Computed values

Calculations on GeIn2S2Te2 (space group #160) with rVV10 yield a formation enthalpy of -0.16 eV atom⁻¹.
Calculations on ordered TiS1.5Se0.5 (space group #156) ((0001) biaxial strain, ε = +0.75%) with rev-vdW-DF2 yield a length of lattice vector a of 3.441 Å, a unit-cell parameter c of 11.48 Å, a density of 3.820 g/cm^3, an avg. NN distance rNN of 2.446 Å, a shortest Ti–neighbor distance in the first coordination shell of 2.404 Å and a maximum first-shell bond length around titanium of 2.568 Å.
Calculations on Al6TiW (space group #123) with WC yield a DOS within ~0.2 eV of EF of 0.355 states/eV per atom.
Calculations on MgZn5O6 (space group P3m1) with DFT-LDA yield a computed VBM–CBM gap of 1.06 eV.
Calculations on CoFe2V (space group #123) with GGA-PBE (remark: doubtful) yield a DOS within ~0.2 eV of EF of 0.995 states/eV per atom, a mean Fermi velocity ⟨vF⟩ of 2.249 10⁵ m/s, a spin polarization near EF of -61.35 % and a largest local magnetic moment (spin contribution) of 1.850 Bohr magnetons.
With r²SCAN, we obtain for ω-Ti (+1% axial strain in the [11-20] direction) a lowest zone-center optical phonon frequency (negative if imaginary) of 143.7 cm⁻¹.
Calculations on monoclinic NaNiO2 ((001) biaxial strain, ε = -3.6%) with GGA-PBEsol yield a cell volume per atom of 9.3 Å³ per atom. In the lab, unstrained NaNiO2 (C2/m) shows a volume of 9.98 Å³/atom (diffraction).
Calculations on rocksalt BrLi (space group #225) (at p = 0.5 GPa) with SevenNet-0 (machine-learned potential) yield a cell volume per atom of 20.6 Å³ per atom. In the lab, BrLi (Fm-3m) at ambient pressure shows a volume of 20.81 Å³/atom (diffraction).
With GGA-PBE, we obtain for Cr2O4Si (space group #70) (-3% axial strain in the [001] direction) a cell volume per atom of 11.4 Å³ per atom. As measured, unstrained Cr2O4Si (Fddd) has a volume of 10.89 Å³/atom (diffraction).
With r²SCAN, we obtain for CrSe (space group P63/mmc) (remark: not the ground state) a magnetic moment per atom of 1.91 μ_B/atom.
With GGA-PBEsol, we obtain for ordered Cr2Ga0.5In0.5C (space group #187) a DOS within ~0.2 eV of EF of 0.933 states/eV per atom.
Calculations on C14 Laves phase TiFe2 (space group P63/mmc) (+1% biaxial strain in the (11-20) plane) with MACE-MPA-0 (machine-learned potential) yield an energy relative to the unstrained structure of 2.117 meV/atom and an average in-plane stress (tensile positive) of 2.609 GPa.
With r2SCAN+D3(BJ), we obtain for B3 MgTe (remark: without LO-TO splitting) an ω_max(Γ) of 245 cm⁻¹. When MgTe (phase not stated) is measured, the zone-centre TO phonon is 235 cm⁻¹ (300 K, Raman spectroscopy).
Calculations on O5SbTa (space group #10) with GGA-PBEsol (remark: without LO-TO splitting) yield an ω_max(Γ) of 965 cm⁻¹.
Calculations on CN2Ta6 (space group #12) (+2.4% biaxial (001) strain at constant perpendicular cell length) with r²SCAN yield a DOS within ~0.2 eV of EF of 0.420 states/eV per atom, an energy relative to the unstrained structure of 28.70 meV/atom and an average in-plane stress (tensile positive) of 13.52 GPa.
With GGA-PBE, we obtain for c-AsB an orientationally averaged electronic relative permittivity εr,∞ of 9.861, a n∞ (orientational average) of 3.140 and a birefringence (ne − no) of 0.000. In experiments on it, the refractive index is 3.29 (at 657 nm, Fabry-Perot interference).
Calculations on H6Na2O10SSe (space group #1) with vdW-DF-C09 (remark: doubtful) yield a harmonic mean of the directional hole effective masses of 7.752 m0.
Calculations on α-BeCl2 with rev-vdW-DF2 yield a harmonic mean of the directional hole effective masses of 2.873 m0.
Calculations on RuRhCo6 (space group Pmm2) with r²SCAN yield a DOS within ~0.2 eV of EF of 0.944 states/eV per atom, a spin polarization near EF of -33.27 % and a largest local magnetic moment (spin contribution) of 1.895 Bohr magnetons.
With PET-MAD-S 1.6 (machine-learned potential), we obtain for In2Ni3S2 shandite (+3% axial strain in the [0001] direction) an energy relative to the unstrained structure of 5.204 meV/atom and a σ (uniaxial, tension positive) of 3.340 GPa.
With PBE+D3(BJ), we obtain for Bi2PbSi (space group #160) a cell volume per atom of 29.3 Å³ per atom.
With GGA-PBEsol, we obtain for Ba2O12V3Zr2 (space group #148) a cell volume per atom of 12.1 Å³ per atom.
With r2SCAN+D3(BJ), we obtain for MoReS3Se (space group #6) a length of lattice vector a of 5.531 Å, a cell parameter along the b axis of 3.183 Å, a unit-cell parameter c of 6.519 Å, a density of 6.912 g/cm^3, an avg. NN distance rNN of 2.399 Å and a lattice parameter β (conventional cell) of 106.8 deg.
With GGA-PBEsol, we obtain for a 2D form of GaSe (+0.5% uniaxial strain along the shortest lattice vector) a lowest zone-center optical phonon frequency (negative if imaginary) of 53.42 cm⁻¹.
Calculations on Fe2Pd (space group #187) with EAM (force field) yield an arithmetic mean of the Voigt and Reuss shear moduli of 43.15 GPa, an E_Hill of 117.2 GPa, a c11 of 213.4 GPa, a c12 of 135.8 GPa, a c13 of 82.57 GPa and a c33 of 213.4 GPa.
Calculations on Ca2FN (space group #164) with GGA-PBE yield a me* of 0.36 m0.
Calculations on CaFMgN (space group #119) with GGA-PBE yield a me* of 0.25 m0.
With r²SCAN, we obtain for TiTaRu2 (space group P4/mmm) (+2% uniaxial strain along [001]) a cell volume per atom of 15.2 Å³ per atom.
Calculations on O7SiSnY2 (space group #8) (lattice parameters set to Y2GeSiO7 values) with HSEsol yield a computed VBM–CBM gap of 5.29 eV.
With GGA-PBEsol, we obtain for Mg5O6Zn (space group #12) ([001]–[010] shear strain: +1.5%) a harmonic mean of the directional hole effective masses of 1.682 m0, an energy relative to the unstrained structure of 0.569 meV/atom and a shear stress of 1.296 GPa.
Calculations on MoN (space group #194) ((0001) biaxial strain, ε = -0.8%) with LDA (VWN) yield a computed VBM–CBM gap of 0.00 eV. Measurements on unstrained MoN (hexagonal, ordered, P63mc) find a band gap of 0 eV (a metal, no gap).
With r²SCAN, we obtain for Ge2LaPd2 (space group #139) (+3% axial strain in the [100] direction) a cell volume per atom of 19.7 Å³ per atom.